Simulation summary

TiTaCo4Ni2 (Pmm2) (on the lattice of TiTaCo4Pt2) was studied in r2SCAN meta-GGA (remark: doubtful), where its magnetic moment equals 0.35 μB per atom.
Fe3Pt2Pd5 (P4/mmm) was studied in PBEsol+SOC, where its magnetic moment equals 1.07 μB per atom.
Within r2SCAN meta-GGA, UNi2Si2 (#139) (remark: doubtful: the cells may be in different spin or electronic states, so their differences needn't come from the stated change) is found to have a magnetic moment of 0.07 μB per atom.
MgMnF6 (#225) (++−− spin pattern) was studied in optPBE-vdW, where its magnetic moment equals 0.00 μB per atom.
Within GGA-PBEsol, Ta2Cr3Fe (#166) is found to have a magnetic moment of 0.22 μB per atom.
Within LDA+U, Ce2MnIr4As3 (P-4m2) (remark: not the ground state) is found to have a magnetic moment of 0.24 μB per atom.
Within SCAN, RaMnTeO6 (P312) (at 6 GPa) is found to have a magnetic moment of 0.33 μB per atom.
RuRhFe2P4 (#6) was studied in optB86b-vdW, where its magnetic moment equals 0.02 μB per atom.
Within r2SCAN meta-GGA, CrVZrN3 (#156) ((0001) plane strained biaxially by -0.75%) is found to have a magnetic moment of 0.70 μB per atom.
Within GGA-PBEsol, Mn6ZnSnN2 (#123) (under uniaxial strain of +1% in the [100] direction) is found to have a magnetic moment of 0.61 μB per atom.
CrSi2 (#123) was studied in PBEsol+SOC (remark: not the ground state), where its magnetic moment equals 0.49 μB per atom.
Co (#223) was studied in HSE06 hybrid DFT (remark: doubtful: the run may have ended in a false, metastable or unconverged electronic or spin state), where its magnetic moment equals 2.01 μB per atom. In the lab, Co (P63/mmc) shows a saturation moment per atom of 1.716 μB (extrapolated to 0 K).
FeCo2Ge (#123) ((001) plane strained biaxially by +1.6%) was studied in PBEsol+SOC, where its magnetic moment equals 1.33 μB per atom. In the lab, unstrained FeCo2Ge (Fm-3m) shows a saturation moment per atom of 1.525 μB (polycrystal, magnetometry).
Within optB86b-vdW, Pb2VO4 (#139) is found to have a magnetic moment of 0.14 μB per atom.
NbVSe4 (#6) was studied in vdW-DF, where its magnetic moment equals 0.33 μB per atom.
KGdTe2 (#166) (under uniaxial strain of +0.5% in the [1-100] direction) was studied in HSE06 hybrid DFT, where its magnetic moment equals 1.75 μB per atom.
FeCoSi (#194) was studied in DFT-LDA, where its magnetic moment equals 0.67 μB per atom.
Li2MnSnSe4 (#82) was studied in GGA-PBEsol, where its magnetic moment equals 0.00 μB per atom.
Within r2SCAN meta-GGA, NaInMoF6 (#149) (keeping the NaInTiF6 lattice) (remark: doubtful: the cell isn't fully relaxed) is found to have a magnetic moment of 0.22 μB per atom.
Within HSE06 hybrid DFT, V2SnO6 (#162) (AFM, alternating (0001) planes) is found to have a magnetic moment of 0.00 μB per atom.
RbFeO6I (#149) (pressurized to 5 GPa) was studied in revPBE0, where its magnetic moment equals 0.22 μB per atom.
Within r2SCAN meta-GGA, CaFeSb2O6 (R3) (on the lattice of CaFeBi2O6) is found to have a magnetic moment of 0.40 μB per atom.
Within PBEsol+SOC, Ba2HfFeO6 (#225) is found to have a magnetic moment of 0.20 μB per atom.
Mn2RhSe4 (#12) (magnetic configuration: parallel) was studied in r2SCAN meta-GGA, where its magnetic moment equals 1.27 μB per atom.
Within GGA-PBEsol, UBiTe (#129) ((001) plane strained biaxially by +1%) is found to have a magnetic moment of 0.89 μB per atom. Experiment gives unstrained UBiTe (P4/nmm) a saturation moment per atom of 0.7333 μB (single crystal, along c, 2 K, VSM magnetisation against field).
Within GGA-PBEsol, Fe5Co2Ni (#160) is found to have a magnetic moment of 2.10 μB per atom.
Within GGA-PBEsol, RhNi6Au (#123) is found to have a magnetic moment of 0.57 μB per atom.
Within HSE06 hybrid DFT, WTaCo8Al2 (#156) is found to have a magnetic moment of 1.21 μB per atom.
Within r2SCAN meta-GGA, Hf6VCrMn8 (#139) (keeping the Ti6VCrMn8 lattice) (remark: doubtful) is found to have a magnetic moment of 0.17 μB per atom.
L12 Ni3In was studied in rVV10, where its magnetic moment equals 0.18 μB per atom.
MgVO3 (#63) ((100) plane strained biaxially by +0.8%) was studied in DFT-LDA, where its magnetic moment equals 0.20 μB per atom.
Within HSE06 hybrid DFT, FeIr3 (#221) is found to have a magnetic moment of 0.99 μB per atom.